First-principles data

Co1 Ir1 Si2 (P21, #4), -0.5% biaxial strain in the (001) plane by MACE-MPA-0 (machine-learned potential) -> atomic volume 12.1 A^3/atom
Ir1 Ni1 Pt2 Si4 (Pm, #6) by r2SCAN -> density of states N(E) averaged over approximately EF ± 0.2 eV 0.241 states/eV per atom
Fe2 Ga1 In1 O6 (P-3m1, #164), +0.75% biaxial strain in the (10-10) plane by MACE-MPA-0 (machine-learned potential) -> atomic volume 11.8 A^3/atom
Cs2 F6 Si1 (Fm-3m, #225), on the lattice of Cs2GeF6 by PBEsol -> electron band mass 0.51 m₀
cubic CdS (F-43m, #216), +1.5% uniaxial strain along [111], other dimensions held by RPBE -> computed lowest direct band-gap energy E_dir 1.062 eV [observed: unstrained CdS (cubic, F-43m): band gap 2.5 eV (direct)]
F6 Li2 Pt1 (P42/mnm, #136) by mBJ (remark: doubtful) -> orientationally averaged effective hole mass (harmonic average) 8.751 m₀
Al1 Fe3 (Fm-3m, #225), at 12 GPa by PBEsol -> a-axis lattice constant 5.562 Å, density 7.507 g cm⁻³, mean NN distance 2.409 Å, smallest separation between any iron atom and another atom 2.409 Å [observed: Al1 Fe3 (BiF3 type (D03), Fm-3m) at ambient pressure: a = 5.792 Å; Al1 Fe3 (DO3, Fm-3m): density 6.72 g/cm³ (listed for Cr-containing Al1 Fe3 (about 5% Cr, minor Mo, Nb, Zr, B))]
Ag2 Cs3 K1 Sb2 (Pm, #6), +1.5% biaxial strain in the (001) plane by PBE -> atomic volume 42.3 A^3/atom
O2 Sn1 (C2221, #20) by LDA (remark: doubtful) -> orientationally averaged effective hole mass (harmonic average) 6.359 m₀
Ba1 O5 Ti2 (C2/m, #12), +3% biaxial strain in the (001) plane by r2SCAN -> orientationally averaged effective hole mass (harmonic average) 2.686 m₀
Fe1 Sn2 (Fmmm, #69) by SevenNet-0 (machine-learned potential) -> atomic volume 18.6 A^3/atom [observed: Fe1 Sn2 (I4/mcm): volume 18.97 Å³/atom (diffraction)]
Ga1 P1 (R-3m, #166), +0.75% biaxial strain in the (0001) plane by PBE -> elastic strain energy 1.362 meV/atom, avg. in-plane stress (+ = tension) 1.278 GPa